Relaxed structures from a DFT study of Se on F's site in AlF3 (R-3c)

They can include metastable forms and reference structures, such as a clean host or a free molecule. Learned potentials proposed many of the starting structures, and made any amorphous part.

A periodic cell (Al16F47Se, net moment 1 μB), relaxed in DD-RSH-CAM with forces of up to 0.13 eV/Å left:
64
Lattice="-4.884 -8.4593 0 -9.768 0 0 -4.884 -2.8198 -8.323" pbc="T T T"
Al -9.764 -2.834 -8.304
F -13.498 -4.004 -7.608
F -11.099 -8.067 -7.359
F -14.374 -9.876 -7.276
F -9.407 -9.868 -7.292
F -15.987 -7.991 -7.293
F -8.671 -7.499 -7.299
F -11.766 -5.744 -7.343
F -7.026 -5.646 -7.282
F -8.625 -3.738 -7.287
F -6.152 -3.326 -7.264
F -13.543 -7.516 -7.243
F -11.114 -3.312 -7.25
Al -12.206 -4.407 -6.364
Al -9.747 -8.408 -6.252
Al -14.657 -8.478 -6.225
Al -7.286 -4.239 -6.24
F -10.124 -6.968 -5.277
F -13.269 -5.492 -5.314
F -15.78 -9.427 -5.219
F -10.844 -9.325 -5.219
F -13.305 -8.955 -5.183
F -8.421 -5.148 -5.222
F -5.961 -4.778 -5.186
F -10.895 -4.674 -5.186
Se -13.418 -2.825 -5.206
F -7.518 -2.821 -5.203
F -8.386 -8.61 -5.09
F -15.006 -7.133 -5.129
Al -12.17 -9.864 -4.166
Al -14.631 -5.694 -4.153
Al -9.773 -5.625 -4.18
Al -7.322 -9.694 -4.041
F -8.659 -6.587 -3.163
F -11.113 -2.332 -3.156
F -11.91 -8.458 -3.123
F -6.881 -8.359 -3.061
F -13.555 -6.603 -3.107
F -11.103 -6.111 -3.113
F -9.489 -4.228 -3.128
F -4.523 -4.235 -3.113
F -6.151 -2.318 -3.142
F -8.626 -1.906 -3.119
F -6.216 -6.036 -3.047
F -3.73 -1.639 -2.796
Al -12.184 -7.05 -2.08
Al -9.764 -2.81 -2.101
Al -7.324 -7.006 -2.05
Al -4.858 -2.802 -2.04
F -10.111 -1.358 -1.154
F -13.298 -7.978 -1.08
F -8.424 -7.998 -1.06
F -5.986 -3.827 -1.125
F -10.85 -3.744 -1.056
F -10.85 -7.538 -1.026
F -5.987 -7.455 -0.957
F -12.454 -5.641 -1.042
F -7.705 -5.641 -1.042
F -8.424 -3.283 -1.022
F -3.531 -3.304 -1.002
F -5.228 -1.465 -0.929
Al -7.324 -4.276 -0.033
Al -12.184 -4.232 -0.002
Al -9.742 -0.021 -0.043

A periodic cell (Al16F47Se, charge -1), relaxed in DD-RSH-CAM:
64
Lattice="-4.884 -8.4593 0 -9.768 0 0 -4.884 -2.8198 -8.323" pbc="T T T"
Al -9.768 -2.838 -8.302
F -13.517 -4.049 -7.645
F -9.477 -9.782 -7.421
F -14.371 -9.877 -7.271
F -15.993 -7.997 -7.294
F -11.109 -8.026 -7.315
F -13.557 -7.53 -7.26
F -8.671 -7.474 -7.299
F -11.801 -5.712 -7.32
F -7.012 -5.643 -7.284
F -8.619 -3.741 -7.286
F -11.101 -3.319 -7.267
F -6.166 -3.318 -7.272
Al -12.245 -4.353 -6.319
Al -14.662 -8.476 -6.215
Al -9.715 -8.44 -6.244
Al -7.275 -4.238 -6.239
F -10.125 -6.975 -5.268
F -13.248 -5.575 -5.32
F -15.75 -9.424 -5.204
F -10.85 -9.318 -5.214
F -13.293 -8.948 -5.183
F -8.409 -5.154 -5.221
F -5.966 -4.784 -5.19
F -10.865 -4.677 -5.201
F -7.523 -2.821 -5.203
Se -3.671 -2.819 -5.201
F -8.366 -8.527 -5.083
F -15.008 -7.125 -5.139
Al -12.159 -9.864 -4.166
Al -14.599 -5.662 -4.162
Al -9.778 -5.626 -4.19
Al -7.361 -9.75 -4.086
F -11.896 -8.461 -3.12
F -6.917 -8.391 -3.084
F -13.556 -6.629 -3.107
F -8.673 -6.573 -3.145
F -11.11 -6.107 -3.113
F -6.226 -6.077 -3.092
F -9.487 -4.227 -3.133
F -11.1 -2.324 -3.139
F -6.165 -2.327 -3.135
F -8.619 -1.904 -3.121
F -4.592 -4.321 -2.984
F -3.749 -1.595 -2.76
Al -12.186 -7.051 -2.081
Al -7.313 -7.027 -2.071
Al -9.768 -2.805 -2.103
Al -4.838 -2.803 -2.063
F -10.108 -1.363 -1.15
F -13.278 -7.997 -1.082
F -10.843 -3.757 -1.051
F -5.98 -3.779 -1.078
F -8.425 -7.981 -1.046
F -10.842 -7.524 -1.032
F -5.98 -7.503 -1.004
F -12.46 -5.641 -1.042
F -7.642 -5.641 -1.042
F -8.425 -3.301 -1.036
F -3.511 -3.285 -0.999
F -5.225 -1.458 -0.933
Al -7.313 -4.255 -0.011
Al -12.186 -4.232 -0.002
Al -9.722 -0.02 -0.019

A periodic cell (Al16F47Se, charge +5), relaxed in HSE06 with forces of up to 0.31 eV/Å left:
64
Lattice="-4.884 -8.4593 0 -9.768 0 0 -4.884 -2.8198 -8.323" pbc="T T T"
F -14.259 -9.823 -7.272
F -16.105 -8.066 -7.286
F -8.824 -7.501 -7.27
F -11.666 -5.943 -7.3
F -6.268 -3.212 -7.338
F -13.556 -7.315 -7.195
F -7.071 -5.635 -7.245
F -8.819 -3.75 -7.225
F -11.675 -2.514 -7.245
F -9.247 -10.153 -7.082
F -11.252 -8.244 -7.052
F -13.396 -4.194 -7.041
Al -14.782 -8.462 -6.257
Al -9.66 -8.615 -6.24
Al -7.355 -4.214 -6.224
Al -12.177 -7.047 -5.965
Se -12.506 -3.244 -6.003
F -11.177 -4.168 -5.619
F -13.047 -8.531 -5.251
F -5.84 -4.65 -5.29
F -15.742 -9.585 -5.181
F -10.512 -6.884 -5.196
F -8.552 -5.21 -5.196
F -7.626 -2.74 -5.22
F -8.252 -8.773 -5.144
F -15.118 -7.131 -5.118
F -13.056 -5.77 -5.117
F -10.662 -9.446 -5.036
Al -4.914 -5.657 -4.11
Al -7.272 -1.432 -4.064
Al -9.695 -5.682 -3.956
Al -7.224 -9.483 -3.866
F -4.334 -4.11 -3.353
F -8.84 -1.706 -3.254
F -11.302 -2.444 -3.218
F -11.86 -8.42 -3.082
F -8.698 -6.817 -3.131
F -11.202 -5.938 -3.09
F -6.382 -5.728 -3.109
F -9.429 -4.171 -3.134
F -3.814 -1.597 -3.122
F -6.588 -8.194 -2.988
F -13.742 -6.671 -2.966
F -6.286 -2.457 -3.041
Al -4.792 -2.785 -2.131
Al -9.858 -2.728 -2.14
Al -12.243 -7.036 -2.008
Al -7.252 -6.821 -2.044
F -5.813 -3.954 -1.166
F -10.298 -1.268 -1.168
F -8.109 -8.04 -1.055
F -7.921 -5.488 -1.075
F -3.432 -3.169 -1.097
F -8.37 -2.897 -1.106
F -10.727 -7.428 -1.044
F -12.596 -5.647 -0.981
F -10.765 -3.771 -1.014
F -5.217 -1.388 -0.987
F -13.271 -8.136 -0.94
F -5.87 -6.978 -0.911
Al -7.332 -4.029 -0.373
Al -9.534 -8.384 -0.15
Al -5.08 -8.325 -0.187
Al -2.464 -4.189 -0.015

A periodic cell (Al16F47Se, charge +2, net moment 1 μB), relaxed in HSE06:
64
Lattice="-4.884 -8.4593 0 -9.768 0 0 -4.884 -2.8198 -8.323" pbc="T T T"
Al -14.632 -11.24 -8.307
F -11.114 -8.184 -7.389
F -11.587 -5.75 -7.372
F -13.535 -3.986 -7.394
F -14.184 -9.869 -7.287
F -16.028 -8.115 -7.326
F -8.706 -7.479 -7.287
F -6.966 -5.653 -7.316
F -8.74 -3.848 -7.296
F -6.229 -3.252 -7.263
F -13.559 -7.397 -7.234
F -11.187 -3.157 -7.192
F -9.261 -10.05 -7.003
Al -12.089 -4.441 -6.39
Al -14.638 -8.493 -6.28
Al -7.353 -4.253 -6.262
Al -9.778 -8.368 -6.224
F -15.756 -9.595 -5.276
F -13.247 -5.403 -5.348
F -10.849 -9.339 -5.186
F -13.294 -8.842 -5.164
F -15.128 -7.179 -5.171
F -10.193 -6.958 -5.249
F -8.406 -5.242 -5.233
F -5.96 -4.771 -5.215
F -7.615 -2.821 -5.2
F -8.349 -8.76 -5.086
F -10.889 -4.536 -5.121
Se -4.165 -2.86 -5.135
Al -14.67 -5.794 -4.221
Al -12.236 -9.845 -4.147
Al -9.75 -5.624 -4.132
Al -7.2 -9.66 -4.012
F -4.309 -3.999 -3.494
F -8.655 -6.702 -3.18
F -11.199 -2.47 -3.177
F -11.843 -8.462 -3.073
F -13.584 -6.621 -3.137
F -11.135 -6.018 -3.09
F -9.334 -4.234 -3.108
F -6.216 -2.4 -3.136
F -8.737 -1.8 -3.116
F -6.701 -8.341 -3.042
F -6.205 -5.906 -3.018
F -3.78 -1.618 -2.975
Al -12.183 -7.038 -2.059
Al -9.746 -2.841 -2.08
Al -7.3 -6.989 -2.029
Al -4.9 -2.716 -1.984
F -5.892 -3.944 -1.183
F -8.339 -8.109 -1.075
F -12.617 -5.627 -1.06
F -10.788 -3.863 -1.067
F -3.489 -3.219 -1.077
F -10.192 -1.398 -1.099
F -13.252 -8.046 -1.011
F -10.792 -7.395 -0.989
F -7.821 -5.632 -1.05
F -8.326 -3.162 -1.009
F -5.354 -1.39 -0.953
F -5.905 -7.327 -0.905
Al -7.305 -4.288 -0.052
Al -12.186 -4.246 -0.02
Al -9.769 -0.043 -0.047

A periodic cell (Al16F47Se, charge +1), relaxed in HSE06 with forces of up to 0.21 eV/Å left:
64
Lattice="-4.884 -8.4593 0 -9.768 0 0 -4.884 -2.8198 -8.323" pbc="T T T"
Al -14.661 -11.251 -8.27
F -13.534 -4.055 -7.546
F -11.116 -8.166 -7.395
F -11.632 -5.734 -7.359
F -16.044 -8.124 -7.325
F -8.722 -7.438 -7.301
F -6.937 -5.653 -7.303
F -8.716 -3.85 -7.296
F -14.214 -9.885 -7.244
F -13.583 -7.439 -7.249
F -11.198 -3.168 -7.168
F -6.213 -3.241 -7.246
F -9.231 -9.985 -7.119
Al -12.202 -4.426 -6.354
Al -7.323 -4.248 -6.253
Al -14.669 -8.502 -6.245
Al -9.759 -8.401 -6.241
F -13.254 -5.594 -5.381
F -10.21 -6.984 -5.253
F -15.779 -9.576 -5.247
F -10.843 -9.388 -5.228
F -15.175 -7.178 -5.163
F -8.399 -5.245 -5.241
F -5.941 -4.73 -5.187
F -7.636 -2.824 -5.197
F -13.299 -8.839 -5.147
F -8.348 -8.636 -5.1
F -10.903 -4.592 -5.142
Se -3.857 -2.898 -5.1
Al -12.204 -9.851 -4.16
Al -14.649 -5.788 -4.241
Al -9.766 -5.63 -4.162
Al -7.315 -9.695 -4.019
F -4.173 -4.01 -3.503
F -8.661 -6.673 -3.174
F -6.178 -2.412 -3.16
F -11.805 -8.463 -3.092
F -6.749 -8.35 -3.062
F -13.585 -6.636 -3.135
F -11.132 -6.024 -3.082
F -9.37 -4.221 -3.135
F -11.204 -2.443 -3.147
F -8.7 -1.804 -3.108
F -6.183 -5.909 -3.02
F -3.797 -1.496 -2.786
Al -12.182 -7.044 -2.067
Al -9.765 -2.821 -2.091
Al -7.299 -7 -2.037
Al -4.887 -2.67 -1.971
F -5.891 -3.914 -1.187
F -13.26 -8.054 -1.065
F -12.613 -5.625 -1.063
F -7.791 -5.621 -1.062
F -10.793 -3.859 -1.063
F -3.49 -3.215 -1.054
F -10.216 -1.379 -1.12
F -8.368 -8.066 -1.038
F -10.81 -7.4 -0.972
F -8.346 -3.185 -1.028
F -5.916 -7.347 -0.918
F -5.406 -1.398 -0.899
Al -7.309 -4.272 -0.043
Al -12.188 -4.243 -0.013
Al -9.748 -0.039 -0.033

A periodic cell (Al16F47Se, charge +5), relaxed in DD-RSH-CAM:
64
Lattice="-4.884 -8.4593 0 -9.768 0 0 -4.884 -2.8198 -8.323" pbc="T T T"
F -6.214 -3.316 -7.359
F -14.346 -9.806 -7.287
F -16.048 -7.943 -7.268
F -8.778 -7.593 -7.276
F -11.73 -5.962 -7.297
F -7.206 -5.628 -7.253
F -13.527 -7.369 -7.179
F -8.761 -3.652 -7.218
F -11.692 -2.542 -7.215
F -9.322 -10.163 -7.081
F -11.217 -8.204 -7.033
F -13.378 -4.163 -6.97
Al -14.775 -8.448 -6.259
Al -9.662 -8.636 -6.25
Al -7.349 -4.219 -6.223
Al -12.176 -7.069 -5.965
Se -12.483 -3.232 -5.99
F -11.234 -4.2 -5.636
F -13.027 -8.554 -5.273
F -5.887 -4.757 -5.293
F -15.787 -9.522 -5.208
F -10.531 -6.829 -5.218
F -8.599 -5.12 -5.179
F -7.504 -2.742 -5.225
F -8.303 -8.822 -5.131
F -15.048 -7.17 -5.077
F -13.062 -5.826 -5.122
F -10.687 -9.361 -5.031
Al -4.904 -5.684 -4.104
Al -7.25 -1.426 -4.069
Al -9.71 -5.67 -3.963
Al -7.236 -9.477 -3.888
F -4.411 -4.121 -3.374
F -8.776 -1.803 -3.273
F -11.236 -2.354 -3.232
F -11.956 -8.428 -3.075
F -8.658 -6.718 -3.148
F -11.163 -6.036 -3.083
F -6.32 -5.791 -3.08
F -9.549 -4.182 -3.117
F -3.755 -1.683 -3.133
F -6.681 -8.197 -2.99
F -6.218 -2.362 -3.049
F -13.69 -6.603 -2.94
Al -7.256 -6.816 -2.051
Al -4.784 -2.791 -2.14
Al -9.857 -2.715 -2.149
Al -12.232 -7.044 -1.995
F -5.877 -3.86 -1.185
F -10.191 -1.233 -1.211
F -8.167 -7.956 -1.071
F -7.843 -5.483 -1.073
F -3.489 -3.292 -1.117
F -8.42 -2.974 -1.113
F -10.766 -7.527 -1.04
F -12.459 -5.654 -0.966
F -10.828 -3.652 -1.013
F -5.087 -1.393 -0.988
F -13.291 -8.048 -0.905
F -5.916 -7.051 -0.918
Al -7.347 -4.026 -0.367
Al -9.526 -8.373 -0.152
Al -5.082 -8.329 -0.186
Al -2.461 -4.185 -0.017

A periodic cell (Al16F47Se, charge +2, net moment 1 μB), relaxed in DD-RSH-CAM with forces of up to 0.17 eV/Å left:
64
Lattice="-4.884 -8.4593 0 -9.768 0 0 -4.884 -2.8198 -8.323" pbc="T T T"
Al -14.632 -11.249 -8.311
F -11.035 -8.112 -7.414
F -11.666 -5.764 -7.379
F -13.461 -3.908 -7.431
F -14.331 -9.85 -7.318
F -15.946 -7.968 -7.315
F -8.631 -7.62 -7.283
F -7.121 -5.655 -7.305
F -8.647 -3.707 -7.293
F -6.148 -3.385 -7.277
F -13.474 -7.499 -7.2
F -11.119 -3.26 -7.178
F -9.332 -10.079 -6.944
Al -12.103 -4.461 -6.404
Al -14.64 -8.495 -6.272
Al -7.342 -4.249 -6.257
Al -9.774 -8.361 -6.217
F -13.312 -5.32 -5.385
F -15.849 -9.497 -5.297
F -10.078 -6.928 -5.286
F -10.902 -9.224 -5.18
F -13.365 -8.999 -5.174
F -8.48 -5.095 -5.228
F -6.015 -4.884 -5.223
Se -4.264 -2.854 -5.152
F -7.457 -2.822 -5.2
F -14.988 -7.196 -5.126
F -10.971 -4.621 -5.107
F -8.422 -8.819 -5.035
Al -14.661 -5.777 -4.212
Al -12.226 -9.85 -4.149
Al -9.753 -5.615 -4.137
Al -7.219 -9.642 -3.999
F -4.41 -3.985 -3.524
F -8.581 -6.6 -3.208
F -11.125 -2.372 -3.206
F -12.005 -8.45 -3.092
F -13.512 -6.474 -3.132
F -11.058 -6.149 -3.097
F -9.466 -4.25 -3.082
F -6.142 -2.258 -3.12
F -8.647 -1.936 -3.115
F -6.782 -8.329 -3.036
F -6.137 -5.982 -2.994
F -3.701 -1.71 -2.946
Al -12.181 -7.037 -2.065
Al -9.747 -2.839 -2.083
Al -7.297 -6.981 -2.029
Al -4.887 -2.73 -1.991
F -5.971 -3.861 -1.213
F -8.411 -8.019 -1.107
F -10.863 -3.72 -1.059
F -3.561 -3.353 -1.075
F -10.075 -1.37 -1.146
F -13.325 -7.917 -1.01
F -10.865 -7.547 -1.009
F -12.444 -5.633 -1.05
F -7.739 -5.637 -1.045
F -8.405 -3.259 -0.977
F -5.978 -7.415 -0.874
F -5.218 -1.433 -0.913
Al -7.3 -4.299 -0.052
Al -9.764 -0.053 -0.058
Al -12.182 -4.244 -0.015

A periodic cell (Al16F47Se, charge +1), relaxed in DD-RSH-CAM with forces of up to 0.12 eV/Å left:
64
Lattice="-4.884 -8.4593 0 -9.768 0 0 -4.884 -2.8198 -8.323" pbc="T T T"
Al -14.66 -11.254 -8.267
F -13.462 -3.948 -7.57
F -11.056 -8.08 -7.412
F -11.722 -5.736 -7.374
F -14.35 -9.861 -7.284
F -15.965 -7.982 -7.311
F -8.647 -7.558 -7.301
F -7.087 -5.646 -7.296
F -8.631 -3.704 -7.284
F -6.143 -3.359 -7.261
F -13.51 -7.536 -7.212
F -9.348 -9.968 -7.138
F -11.128 -3.263 -7.139
Al -12.215 -4.44 -6.364
Al -14.671 -8.514 -6.24
Al -9.757 -8.406 -6.248
Al -7.306 -4.239 -6.25
F -13.319 -5.552 -5.426
F -15.862 -9.503 -5.274
F -10.086 -6.955 -5.298
F -10.89 -9.278 -5.217
F -13.366 -9 -5.157
F -8.463 -5.095 -5.232
F -5.979 -4.838 -5.197
F -7.464 -2.828 -5.192
F -8.41 -8.697 -5.073
F -15.061 -7.226 -5.111
F -10.984 -4.687 -5.123
Se -3.873 -2.916 -5.058
Al -12.188 -9.861 -4.161
Al -14.642 -5.805 -4.247
Al -9.767 -5.624 -4.17
Al -7.329 -9.683 -4.007
F -4.225 -4.002 -3.539
F -8.588 -6.569 -3.206
F -11.132 -2.338 -3.166
F -11.961 -8.468 -3.1
F -6.839 -8.334 -3.067
F -13.509 -6.502 -3.14
F -11.049 -6.17 -3.092
F -9.509 -4.24 -3.104
F -6.101 -2.292 -3.142
F -8.612 -1.949 -3.111
F -6.12 -5.983 -3.01
F -3.726 -1.582 -2.739
Al -12.182 -7.046 -2.072
Al -9.764 -2.814 -2.09
Al -7.308 -6.992 -2.043
Al -4.882 -2.668 -1.95
F -5.973 -3.828 -1.208
F -10.089 -1.349 -1.153
F -8.451 -7.98 -1.077
F -13.341 -7.921 -1.077
F -12.439 -5.628 -1.059
F -7.706 -5.622 -1.061
F -10.871 -3.712 -1.053
F -3.569 -3.346 -1.052
F -10.889 -7.549 -0.979
F -8.428 -3.276 -0.993
F -6.002 -7.435 -0.908
F -5.286 -1.431 -0.842
Al -7.318 -4.28 -0.039
Al -12.187 -4.238 -0.008
Al -9.749 -0.02 -0.037

A periodic cell (Al16F47Se, charge +4, atomic moments summing to 0.7 μB), relaxed in r2SCAN with forces of up to 0.19 eV/Å left:
64
Lattice="-4.884 -8.4593 0 -9.768 0 0 -4.884 -2.8198 -8.323" pbc="T T T"
Al -7.36 -7.015 -8.299
Al -9.94 -11.226 -8.219
Al -14.604 -11.131 -8.228
Al -12.178 -7.115 -8.214
F -11.695 -5.577 -7.403
F -13.711 -3.937 -7.365
F -11.295 -3.019 -7.384
F -16.063 -8.057 -7.297
F -8.778 -7.409 -7.274
F -6.993 -5.591 -7.277
F -9.3 -9.913 -7.204
F -14.183 -9.768 -7.242
F -11.205 -8.158 -7.231
F -13.641 -7.225 -7.196
F -8.891 -3.878 -7.222
F -6.429 -3.118 -7.225
Al -14.675 -8.391 -6.23
Al -9.768 -8.445 -6.209
Al -7.397 -4.22 -6.206
F -15.772 -9.521 -5.207
F -10.776 -9.498 -5.17
F -13.275 -8.731 -5.17
F -10.18 -6.988 -5.167
F -13.14 -5.429 -5.163
F -5.894 -4.612 -5.186
F -10.795 -4.438 -5.189
F -7.79 -2.816 -5.165
F -8.347 -8.752 -5.128
F -15.195 -7.082 -5.104
F -8.341 -5.292 -5.114
Se -12.344 -4.042 -4.485
Al -12.243 -9.832 -4.2
Al -7.283 -9.489 -3.991
Al -5.168 -5.751 -4.027
Al -9.623 -5.74 -4.026
F -11.238 -5.911 -3.18
F -4.445 -4.224 -3.242
F -11.258 -2.446 -3.243
F -11.823 -8.415 -3.125
F -6.325 -2.453 -3.132
F -3.831 -1.757 -3.144
F -8.798 -1.715 -3.125
F -8.778 -6.824 -2.978
F -13.735 -6.672 -3.021
F -6.503 -5.818 -2.951
F -9.38 -4.224 -3.037
F -6.738 -8.279 -2.939
Al -12.194 -7.034 -2.072
Al -4.963 -2.81 -2.071
Al -9.789 -2.732 -2.067
Al -7.368 -6.964 -1.866
F -10.704 -7.353 -1.091
F -5.972 -3.951 -1.103
F -3.556 -3.147 -1.058
F -10.273 -1.272 -1.099
F -13.029 -8.372 -0.953
F -8.306 -8.195 -0.964
F -12.612 -5.644 -1.041
F -10.812 -3.759 -1.048
F -5.689 -1.419 -0.967
F -5.877 -7.208 -0.906
F -7.941 -5.567 -0.93
F -8.231 -2.768 -0.947
Al -7.359 -1.353 -0.004

A periodic cell (Al16F47Se, charge +3), relaxed in r2SCAN with forces of up to 0.32 eV/Å left:
64
Lattice="-4.884 -8.4593 0 -9.768 0 0 -4.884 -2.8198 -8.323" pbc="T T T"
Al -7.361 -7.018 -8.309
Al -12.24 -4.171 -8.26
Al -9.942 -11.227 -8.233
Al -14.593 -11.128 -8.232
Al -12.186 -7.123 -8.223
F -11.713 -5.599 -7.376
F -13.734 -3.931 -7.364
F -11.268 -3.023 -7.358
F -16.067 -8.057 -7.295
F -8.779 -7.417 -7.286
F -6.994 -5.59 -7.29
F -8.868 -3.877 -7.253
F -9.318 -9.901 -7.236
F -14.169 -9.765 -7.244
F -11.22 -8.18 -7.243
F -13.654 -7.25 -7.229
F -6.438 -3.102 -7.235
Al -14.676 -8.391 -6.225
Al -9.779 -8.45 -6.218
Al -7.398 -4.217 -6.21
F -15.754 -9.515 -5.223
F -10.784 -9.511 -5.174
F -8.36 -8.793 -5.162
F -13.265 -8.727 -5.173
F -10.176 -7.004 -5.205
F -5.935 -4.594 -5.203
F -7.808 -2.804 -5.175
F -15.169 -7.069 -5.128
F -13.264 -5.304 -5.119
F -8.365 -5.28 -5.148
F -10.79 -4.47 -5.109
Se -12.318 -3.973 -4.29
Al -12.249 -9.834 -4.194
Al -9.68 -5.699 -4.074
Al -5.066 -5.704 -4.092
Al -7.304 -9.57 -4.046
F -4.566 -4.182 -3.191
F -11.211 -2.372 -3.174
F -11.828 -8.452 -3.102
F -8.737 -6.774 -3.058
F -11.124 -6.056 -3.11
F -6.359 -2.442 -3.111
F -8.794 -1.708 -3.116
F -3.855 -1.737 -3.099
F -6.789 -8.319 -3.003
F -13.698 -6.67 -3.017
F -6.427 -5.86 -3.011
F -9.364 -4.21 -3.016
Al -12.177 -7.038 -2.078
Al -4.983 -2.811 -2.063
Al -9.777 -2.734 -2.057
Al -7.35 -6.967 -1.951
F -10.713 -7.373 -1.055
F -5.977 -3.944 -1.073
F -10.266 -1.281 -1.085
F -8.314 -8.164 -0.997
F -5.878 -7.24 -0.955
F -12.599 -5.653 -1.031
F -7.905 -5.572 -0.975
F -10.804 -3.759 -1.033
F -3.563 -3.15 -1.048
F -13.02 -8.377 -0.93
F -8.229 -2.768 -0.929
F -5.697 -1.43 -0.943

A periodic cell (Al16F47Se, charge +4, atomic moments summing to 0.7 μB), relaxed in r2SCAN with forces of up to 0.35 eV/Å left:
64
Lattice="-4.884 -8.4593 0 -9.768 0 0 -4.884 -2.8198 -8.323" pbc="T T T"
F -11.617 -5.817 -7.461
F -14.262 -9.875 -7.364
F -11.361 -8.273 -7.443
F -8.85 -7.407 -7.376
F -13.648 -7.275 -7.405
F -6.942 -5.681 -7.287
F -8.794 -3.918 -7.284
F -6.317 -3.196 -7.274
F -9.325 -9.883 -7.18
F -16.118 -8.185 -7.231
F -13.587 -3.874 -7.249
F -11.252 -3.201 -7.156
Al -14.513 -8.361 -6.368
Al -10.024 -8.347 -6.356
Al -12.17 -4.627 -6.396
Al -7.359 -4.269 -6.206
Se -17.226 -10.033 -5.976
F -13.232 -8.812 -5.278
F -8.277 -8.671 -5.262
F -10.317 -7.012 -5.292
F -13.234 -5.372 -5.266
F -15.694 -9.648 -5.23
F -10.785 -9.482 -5.218
F -15.074 -7.113 -5.232
F -8.408 -5.356 -5.243
F -10.897 -4.563 -5.182
F -5.896 -4.603 -5.233
F -7.787 -2.826 -5.238
Al -14.663 -5.662 -4.19
Al -9.797 -5.703 -4.169
Al -7.392 -1.422 -4.194
F -8.764 -6.863 -3.2
F -6.338 -5.939 -3.178
F -9.3 -4.33 -3.157
F -4.42 -4.193 -3.201
F -6.428 -2.529 -3.176
F -8.882 -1.764 -3.172
F -11.869 -8.51 -3.121
F -13.677 -6.703 -3.12
F -11.192 -6.038 -3.111
F -3.947 -1.707 -3.054
F -6.81 -8.517 -3.014
F -11.286 -2.618 -3.03
Al -7.3 -6.988 -2.189
Al -9.718 -2.966 -2.167
Al -5.049 -2.874 -2.182
Al -12.248 -7.084 -2.106
Al -2.476 -1.463 -2.102
F -5.869 -4.062 -1.16
F -8.223 -8.493 -1.134
F -7.929 -5.713 -1.141
F -8.305 -3.093 -1.108
F -3.27 -2.913 -1.14
F -10.557 -1.414 -1.123
F -13.317 -8.146 -1.022
F -10.816 -7.513 -1.025
F -5.969 -7.336 -0.985
F -12.622 -5.636 -1.039
F -10.714 -3.936 -0.997
F -5.384 -1.541 -0.982
Al -7.36 -4.318 -0.202
Al -12.199 -4.247 -0.008
Al -4.897 -0.083 -0.02
Al -0.083 -0.015 -0.02

A periodic cell (Al16F47Se, charge +2, atomic moments summing to 0.8 μB), relaxed in r2SCAN with forces of up to 0.13 eV/Å left:
64
Lattice="-4.884 -8.4593 0 -9.768 0 0 -4.884 -2.8198 -8.323" pbc="T T T"
Al -9.793 -11.263 -8.3
Al -14.678 -11.224 -8.271
Al -7.319 -6.988 -8.266
F -16.086 -8.187 -7.417
F -14.152 -9.874 -7.28
F -9.326 -9.872 -7.277
F -11.195 -8.126 -7.326
F -13.655 -7.383 -7.253
F -8.732 -7.434 -7.306
F -11.743 -5.654 -7.345
F -13.62 -3.852 -7.255
F -8.774 -3.898 -7.314
F -6.87 -5.635 -7.226
F -6.31 -3.155 -7.238
F -11.213 -3.096 -7.154
Al -14.678 -8.518 -6.297
Al -9.792 -8.472 -6.264
Al -12.2 -4.308 -6.315
Al -7.348 -4.202 -6.239
F -15.751 -9.603 -5.299
F -15.284 -7.164 -5.282
F -13.312 -5.433 -5.33
F -10.826 -9.525 -5.243
F -8.377 -8.861 -5.194
F -13.307 -8.793 -5.153
F -10.159 -7.056 -5.24
F -8.348 -5.279 -5.22
F -10.865 -4.637 -5.178
F -7.792 -2.824 -5.201
F -5.896 -4.569 -5.144
F -12.778 -3.032 -4.877
Al -14.779 -5.842 -4.303
Al -9.739 -5.664 -4.177
Al -7.341 -1.43 -4.198
Al -7.307 -9.737 -4.117
F -13.633 -6.777 -3.237
F -8.694 -6.69 -3.159
F -6.23 -2.529 -3.196
F -11.747 -8.553 -3.093
F -6.849 -8.353 -3.143
F -11.132 -6.156 -3.128
F -6.24 -5.925 -3.054
Se -12.946 -4.212 -3.14
F -9.445 -4.227 -3.123
F -11.136 -2.299 -3.11
F -8.691 -1.77 -3.078
F -3.864 -1.66 -3.003
Al -12.195 -7.161 -2.111
Al -9.737 -2.792 -2.062
Al -7.341 -7.023 -2.04
Al -5.005 -2.619 -1.943
F -12.756 -5.443 -1.34
F -8.416 -8.127 -1.087
F -5.894 -3.897 -1.106
F -10.858 -3.816 -1.065
F -13.267 -8.055 -1.048
F -5.941 -7.379 -0.993
F -7.8 -5.632 -1.042
F -8.342 -3.177 -1.022
F -10.159 -1.397 -1.004
F -5.512 -1.3 -0.962
F -10.864 -7.319 -0.938
F -3.544 -3.036 -0.923
Al -7.344 -4.261 -0.007
